{"compound": "NbTaC2", "space_group": "R-3m, rhombohedral", "system": "W substituting for Nb, on 1 of 7 sublattice sites", "method": "PBEsol", "lattice parameter a [Å]": 3.139, "unit cell dimension c [Å]": 15.37, "avg. dopant–NN distance (6 neighbors) [Å]": 2.208, "per-atom volume change ΔV/V0 [%]": -0.538}
{"compound": "PtRuRe2Si2", "space_group": "Pmn21, orthorhombic", "system": "(100) facet, film 7.9 angstroms in thickness", "method": "RPBE", "remark": "doubtful: it includes the strain energy of another functional's geometry", "surface formation energy [J m⁻²]": 2.14}
{"compound": "Sn3S4Se2", "system": "P substituting for S (site 2 of 4) in a sheet, on 1 of 12 sublattice sites", "method": "PBE", "remark": "doubtful", "net μ_spin per cell [μ_B]": 0.500, "highest spin moment of any atom [μ_B]": 0.175}
{"compound": "BiAl3AsSb", "space_group": "P3m1, trigonal", "system": "(11-20) facet, film 6.4 angstroms in thickness", "method": "PET-OMat-S (machine-learned potential)", "surface formation energy [J m⁻²]": 0.47}
{"compound": "Ru2CuAl", "space_group": "Pmn21", "method": "PET-OMat-S (machine-learned potential)", "ΔHf [eV/atom]": -0.11}
{"compound": "zinc blende GaN", "space_group": "F-43m, cubic", "system": "(110) facet, film 9.5 angstroms in thickness", "experimental value": "bulk GaN (cubic, F-43m): band gap = 3.3 eV", "method": "HSE06@PBE", "calculated smallest valence-to-conduction band gap at the same k-point [eV]": 2.834}
{"compound": "NaRbHI", "space_group": "P4mm, tetragonal", "system": "(110) facet, film 12.3 angstroms in thickness", "method": "PBE+D3(BJ)", "VBM depth below vacuum [eV]": 4.69}
{"compound": "GeSi3O8", "space_group": "Cmmm, orthorhombic", "method": "HSE06", "calculated maximum bandgap in the neighbourhood of the Fermi energy [eV]": 5.979, "calculated energy gap between occupied and unoccupied states [eV]": 5.979}
{"compound": "Ge2PBr", "space_group": "Pmn21, orthorhombic", "method": "HSE06@PBE", "calculated band gap [eV]": 1.54}
{"compound": "Mo2WTa2", "space_group": "C2/m, monoclinic", "method": "PET-MAD-S 1.6 (machine-learned potential)", "remark": "without LO-TO splitting", "top zone-centre optical mode [cm-1]": 200}
{"compound": "fcc Cu", "system": "neutral vacancy, 27-atom supercell", "method": "PBEsol", "electronic DOS in a window of about ±0.4 eV centered on the Fermi energy [states/eV per atom]": 0.270}
{"compound": "AgP2BiSe6", "space_group": "R-3, rhombohedral", "system": "2D sheet, 1 layer thick", "experimental value": "bulk AgP2BiSe6 (R-3): band gap = 1.44 eV (single crystal, optical transmission)", "method": "LDA", "calculated band gap [eV]": 1.41}
{"compound": "MoWTe4", "space_group": "P-6m2, hexagonal", "system": "neutral Mo vacancy, 24-atom supercell", "method": "HSE06", "remark": "doubtful: the step to a band edge, which was taken from another method's bands, may not hold here", "calculated maximum bandgap in the neighbourhood of the Fermi energy [eV]": 0.234, "calculated energy gap between occupied and unoccupied states [eV]": 0.234}
{"compound": "AgMo4", "space_group": "Fmmm, orthorhombic", "system": "(010) facet, film 4.4 angstroms in thickness", "method": "PET-OMat-S (machine-learned potential)", "surface formation energy [J m⁻²]": 1.99}
{"compound": "CuAl", "space_group": "P-1, triclinic", "system": "Ag substituting for Cu (site 1 of 3), x_Ag = 10%", "method": "PBEsol", "lattice parameter a [Å]": 4.081, "lattice constant b [Å]": 6.386, "unit cell dimension c [Å]": 6.396, "avg. dopant–NN distance (10 neighbors) [Å]": 2.611, "per-atom volume change ΔV/V0 [%]": 2.631}
{"compound": "beta-Ga2O3", "experimental value": "volume = 10.44 Å³/atom (273 K, diffraction)", "method": "SevenNet-0 (machine-learned potential)", "average volume per atom [Å³/atom]": 11.0}